DFT results

ZrTi6Sn4 [R-3m]
functional: HSE06
computed energy gap: 0.0 eV

AgCo₂S₄ [Fd3̄m]
functional: TM
remark: doubtful: it includes the strain energy of another functional's geometry
formation enthalpy: -0.4 eV atom⁻¹

In₂AsB₂P₅ [I4̄m2]
functional: GGA-PBEsol
formation enthalpy: 0.2 eV atom⁻¹

TaNbCo3Ni3 [Amm2]
functional: PBEsol+SOC
magnetic moment: 0.1 μB/atom

InSbF₆ [C2/m], +1.5% uniaxial strain along [100]
functional: GGA-PBEsol
strain energy per atom: -0.081 meV atom⁻¹
stress along the uniaxial loading direction (positive for tension): 0.304 GPa

C16H10HgN4S4 [C2]
functional: rVV10
volume per atom: 12 Å^3/atom
observed: volume = 12.51 Å³/atom (105 K, diffraction)

Lu2Ni4InSi3 [P-4m2]
functional: r²SCAN
formation enthalpy: -0.7 eV atom⁻¹

VNiO₄ [C2/m], +1.5% uniaxial strain along [010]
functional: r²SCAN
computed energy gap: 0.0 eV

Cs2InF5 [P4/mmm], +0.75% biaxial strain in the (001) plane
functional: HSE06
lattice parameter along the a axis: 6.816 angstrom
c: 4.254 angstrom
ρ_calc: 3.997 g/cm^3
mean distance to the closest neighbouring atom: 2.362 angstrom
minimum first-shell coordination distance d_min of Cs: 3.233 angstrom
largest Cs–ligand distance in the first coordination shell: 3.408 angstrom

Ir₃Ru₃V₂ [R3̄m], +5.4% shear strain between [0001] and [11-20]
functional: HSE12s
strain energy per atom: 20.54 meV atom⁻¹
shear stress: 9.432 GPa

Co3Ga2In2 [R-3m]
functional: PET-OMat-S (machine-learned potential)
isotropic shear modulus μ (Hill approximation): 42.41 GPa
modulus of elasticity (Hill average): 113.4 GPa
elastic tensor component C11: 181.4 GPa
elastic tensor component C12: 95.60 GPa
elastic tensor component C13: 71.79 GPa
elastic tensor component C33: 200.5 GPa

AlLiO₂ [Cm]
functional: SOGGA11-X
remark: doubtful: it includes the strain energy of another functional's geometry
energy difference ΔE with respect to the I4̄2d ordered configuration: 110.2 meV atom⁻¹